DFT results

## AuCu3Sn4 (C2/m), -1.5% biaxial strain in the (001) plane
PBE results
volume: 20.6 Å³ per atom

## magnesium zirconium trioxide (MgZrO3) (I4/mcm)
PET-MAD-S 1.6+D3(BJ) (machine-learned potential) results
volume: 12.4 Å³ per atom

## FePt2Au (P4/mmm)
MACE-MPA-0 (machine-learned potential) results
remark: not the ground state
volume: 15.5 Å³ per atom

## TiO2 (P3221), +1.2% biaxial strain in the (11-20) plane
GFN1-xTB (tight binding) results
volume: 17.2 Å³ per atom
experiment: unstrained TiO2 (P42/mnm): volume = 10.41 Å³/atom (diffraction)

## Fe2NiPt (P2/m)
RPBE results
net moment: 1.64 μB per atom

## LiInPI (R3m), at 1 GPa
PBE+D3(BJ) results
mean electron mass: 0.38 electron masses

## ordered FeS0.25Te0.75 (I4mm)
LDA results
remark: doubtful: it includes the strain energy of another functional's geometry
energy of formation: -0.11 eV per atom

## CuAu-ordered In0.5Ga0.5Sb, -0.8% strain applied along the [100] axis
PBEsol results
lattice constant c: 6.356 Å
density: 5.653 g/cm³
mean distance to the nearest neighbour: 2.702 Å
shortest distance from Ga to its first shell of neighbours: 2.669 Å
longest distance from Ga to its first shell of neighbours: 2.674 Å
mean transverse strain: 0.218 %